1. Ta₂Se in #129: DFT (PBEsol) resistivity from phonons at 300 K (in the basal plane) 93.63 μΩ cm, resistivity from phonons at 300 K (along c) 145.2 μΩ cm, electron-phonon coupling constant λ 0.980, electrons' mean free path at 300 K 3.306 nm [measured: electron–phonon coupling constant 0.61 (layered tetragonal, tP6, ceramic, by McMillan's formula, heat capacity with McMillan equation)]
2. CdInAsS in #160: DFT (PBEsol) bulk modulus 57 GPa
3. TaNbPt₄Al₆ in #139: DFT (r2SCAN) (remark: without LO-TO splitting) top optical phonon 345 cm⁻¹
4. HfRuIr₆ in #123: DFT (r2SCAN) density 20.18 g/cm³, mean distance to the nearest neighbour 2.693 Å, lattice constant a 5.514 Å, lattice constant c 3.877 Å, mean distance from the Hf site to its 12 nearest neighbours 2.789 Å
5. HfZrMoTe₆ in #156: r2SCAN+rVV10 density of states within about 0.2 eV of the Fermi level 0.376 states/eV per atom
6. BaAs₂O₄ in #166: rVV10 (remark: without LO-TO splitting) top optical phonon 773 cm⁻¹
7. FeIn in #123: PBEsol+SOC calculated band gap 0.0 eV
8. Ta₂IrCo₃ in #166: DFT (r2SCAN) density of states within about 0.2 eV of the Fermi level 0.914 states/eV per atom, spin polarisation near the Fermi level -16.70 %, largest spin moment on one atom 1.640 μB